First-principles data

orthorhombic WO2Cl in Imm2 | DFT-r2SCAN | formation energy: -1.82 eV/atom
CoMoF6 in R-3 | r²SCAN+U | volume: 13.3 Å³/atom
BaGeF6 in R-3m | DFT-r2SCAN | volume: 13.9 Å³/atom; vs expt.: volume = 13.63 Å³/atom (diffraction)
rhombohedral Mg2HfTiO6 in R3 | DFT-r2SCAN | volume: 10.8 Å³/atom
orthorhombic MgPdBr6 in Fdd2 | DFT-HSE06 | calculated least direct gap: 1.85 eV
Sm5CuBi3 in P-62m | DFT-PBEsol | PBEsol gap of the bands other than f, at the valence in the Hubbard-I limit: 0.0 eV
tetragonal Al2TeS2 in I4_1md | HSEsol | calculated least direct gap: 3.56 eV | density: 3.29 g/cm³ | energy above competing phases: 2 meV/atom
trigonal As2O3 in P321 | r²SCAN+D4 | formation energy: -1.21 eV/atom; vs expt.: As2O3 (phase not stated): formation enthalpy = -157 kcal/mol, or -1.362 eV/atom (298 K)
V5Ge3B in P63/mcm | DFT-PBE | formation energy: -0.46 eV/atom
cubic InZrF6 in Fm-3m | DFT-r2SCAN | formation energy: -3.30 eV/atom
Cs2LiFeO4 in I-4 | r²SCAN+rVV10 | calculated least direct gap: 0.71 eV
trigonal Li6SrON2 in P-3m1 | DFT-r2SCAN | density: 2.83 g/cm³ | cohesive energy: 3.27 eV/atom
Li2Ni3Si in P63/mmc | DFT-r2SCAN | shear modulus: 55 GPa | Young's modulus: 142 GPa
monoclinic HgNiS2 in C2/m | DFT-r2SCAN | electronic permittivity by r2SCAN: 12.00
monoclinic PtCuBe2 in P2_1 | DFT-r2SCAN | density: 10.53 g/cm³ | energy above competing phases: 87 meV/atom | cohesive energy: 4.70 eV/atom | states at Fermi level: 0.32 per eV per atom
orthorhombic Cs4SrS3 in Cmc2_1 | DFT-r2SCAN | density: 3.75 g/cm³ | energy above competing phases: 68 meV/atom | cohesive energy: 3.14 eV/atom